First-principles data

GGA-PBE run on spinel CdAl2O4 in Fd-3m finished: Γ-point frequency of the computational cell's topmost phonon branch = 747.3 cm⁻¹
GGA-PBEsol run on orthorhombic GeSiO₄ in C222₁, #20 finished: enthalpy of formation = -2.18 eV per atom
PBE+D3(BJ) run on trigonal Ga₂TeSe in P3m1, #156, sheet, 1 layer thick finished: enthalpy of formation = -0.34 eV per atom
DFT-LDA run on hexagonal CoNiP (remark: doubtful: it includes the strain energy of another functional's geometry) finished: enthalpy of formation = -0.60 eV per atom
PET-OMAD-S (machine-learned potential) run on wurtzite BP in P6₃mc, #186 finished: mean atomic volume = 11.6 Å^3/atom [experiment: BP (F-43m): volume = 11.68 Å³/atom (diffraction)]
rVV10 run on orthorhombic Ru₂Cl₃Br₃ in Amm2, #38 finished: a-axis length = 5.813 angstrom, unit-cell parameter b = 10.81 angstrom, unit-cell parameter c = 6.257 angstrom
GGA-PBE run on rhombohedral La₂ScAlO₆ in R-3, #148 (remark: doubtful) finished: electron effective mass = 2.87 m0
GGA-PBEsol run on monoclinic YNbO₄ (001) in P2/c, #13, 7.9-Å-thick slab finished: conduction band minimum below the vacuum level = 3.65 eV
DFT-LDA run on monoclinic Sn₅C₄Ge in Cm, #8, neutral carbon vacancy (V_C) (site 4 of 4), 30-atom supercell, elemental reference states (remark: doubtful: it includes the strain energy of another functional's geometry) finished: E_form = -0.43 eV
GGA-PBEsol run on orthorhombic Ti₃VSi₄ in Pmmm, #47, manganese-on-titanium substitution (Mn_Ti) (site 2 of 3), with 8.33% manganese finished: a-axis length = 3.490 angstrom, unit-cell parameter b = 4.163 angstrom, unit-cell parameter c = 7.495 angstrom, mean dopant–neighbour distance over the 12 closest atoms = 2.672 angstrom, volume change per atom = -1.129 %
PET-OMat-S (machine-learned potential) run on tetragonal In₂Fe₂CSe in P4mm, #99, sulfur-on-selenium substitution (S_Se), 1 out of 4 finished: ΔE_sub = -0.27 eV
GGA-PBEsol run on monoclinic Ba₃Pd₆P₃Sb₂As in Cm, #8 finished: mean atomic volume = 21.9 Å^3/atom
PBE+D3 run on CrB-type CaSi in Cmcm, Sb substituting for Si, 25% Sb (remark: doubtful: the average over energy may be far from the value at the Fermi level itself, and can even change the other way) finished: electronic density of states near the Fermi level (within about 0.4 eV) = 0.456 states/eV per atom
revTPSS run on monoclinic ScAl₂InN₄ in Cm, #8 finished: electron effective mass = 0.54 m0
DFT-LDA run on trigonal Ga₃Al₃PSb₅ in P3m1, #156, neutral aluminum vacancy (V_Al) (site 1 of 3), 36-atom supercell (remark: doubtful) finished: total spin moment m_s of the cell = 0.218 μ_B, maximum spin magnetic moment on a single atom = 0.014 μ_B
GGA-PBE run on Hf3ZrO8 in Amm2, Y substituting for Hf (site 1 of 2), 1 in 6 finished: ΔE_sub = 2.10 eV